{"compound": "Sc3C2Br", "space_group": "P-3m1", "method": "DFT (PBEsol)", "C33 [GPa]": 182.1, "C44 [GPa]": 53.62, "Hill-averaged Poisson ratio": 0.227, "aggregate compressional wave velocity V_P [km/s]": 6.851, "polycrystalline shear wave velocity [km/s]": 4.073, "Debye temperature Θ_D from the average sound velocity [K]": 540.2}
{"compound": "beta-InSe", "space_group": "P63/mmc", "method": "revPBE+D3(BJ)", "C33 [GPa]": 42.17, "C44 [GPa]": 11.18, "Hill-averaged Poisson ratio": 0.280}
{"compound": "alpha-Al2O3", "space_group": "R-3c", "method": "DFT (PBE)", "C33 [GPa]": 452.6, "C44 [GPa]": 130.7, "experiment": "C33 = 498 GPa (corundum, single crystal, 293 K, ultrasonic), C44 = 147.7 GPa (rhombohedral, single crystal)"}
{"compound": "In4TeSe2S", "space_group": "P3m1", "method": "r2SCAN+rVV10", "C33 [GPa]": 32.03, "C44 [GPa]": 9.69, "Hill-averaged Poisson ratio": 0.267}
{"compound": "h-BN", "space_group": "P63/mmc", "method": "DFT-LDA", "C33 [GPa]": 47.21, "C44 [GPa]": 7.48, "Hill-averaged Poisson ratio": 0.232, "experiment": "C33 = 35.6 GPa (hexagonal), C44 = 7.7 GPa (hexagonal layered, inelastic x-ray scattering), Poisson's ratio = 0.3 (hexagonal (h-BN))"}
{"compound": "AlN", "system": "keeping the GaN lattice", "method": "DFT (PBEsol)", "C33 [GPa]": 307.5, "C44 [GPa]": 103.0, "Hill-averaged Poisson ratio": 0.184, "aggregate compressional wave velocity V_P [km/s]": 9.982, "polycrystalline shear wave velocity [km/s]": 6.214, "Debye temperature Θ_D from the average sound velocity [K]": 907.0, "experiment": "unstrained AlN (P63mc): C44 = 124.6 GPa (single crystal, 300 K), longitudinal speed of sound = 10.72 km/s (ceramic, hot pressed, 1% porosity), Debye temperature = 1150 K (298 K); unstrained AlN (hexagonal, P63mc): Poisson's ratio = 0.25 (ceramic); unstrained AlN (wurtzite, P63mc): C33 = 395 GPa, transverse speed of sound = 6333 m/s"}
{"compound": "Cd2SSe", "space_group": "P-4m2", "method": "DFT (PBEsol)", "C33 [GPa]": 71.95, "C44 [GPa]": 22.15, "Hill-averaged Poisson ratio": 0.391, "aggregate compressional wave velocity V_P [km/s]": 3.902, "polycrystalline shear wave velocity [km/s]": 1.650, "Debye temperature Θ_D from the average sound velocity [K]": 187.2}
{"compound": "Pd3Bi2Te2", "space_group": "R-3m", "method": "DFT (PBEsol)", "C33 [GPa]": 151.8, "C44 [GPa]": 29.70, "Hill-averaged Poisson ratio": 0.341, "aggregate compressional wave velocity V_P [km/s]": 3.494, "polycrystalline shear wave velocity [km/s]": 1.716, "Debye temperature Θ_D from the average sound velocity [K]": 203.4}
{"compound": "wurtzite GaP", "method": "BLYP+D3", "C33 [GPa]": 181.4, "C44 [GPa]": 42.54}
{"compound": "La2GeI2", "space_group": "R-3m", "method": "rev-vdW-DF2", "C33 [GPa]": 29.63, "C44 [GPa]": 8.70, "Hill-averaged Poisson ratio": 0.267}
{"compound": "Sr2CaGa3Si3H3", "space_group": "R3", "method": "DFT (PBEsol)", "C33 [GPa]": 66.73, "C44 [GPa]": 43.16, "Hill-averaged Poisson ratio": 0.186, "aggregate compressional wave velocity V_P [km/s]": 5.377, "polycrystalline shear wave velocity [km/s]": 3.341, "Debye temperature Θ_D from the average sound velocity [K]": 422.0}
{"compound": "Au6CdZrSe6", "space_group": "R3", "method": "DFT (PBEsol)", "C33 [GPa]": 39.17, "C44 [GPa]": 14.62, "Hill-averaged Poisson ratio": 0.286, "aggregate compressional wave velocity V_P [km/s]": 1.750, "polycrystalline shear wave velocity [km/s]": 0.958, "Debye temperature Θ_D from the average sound velocity [K]": 109.9}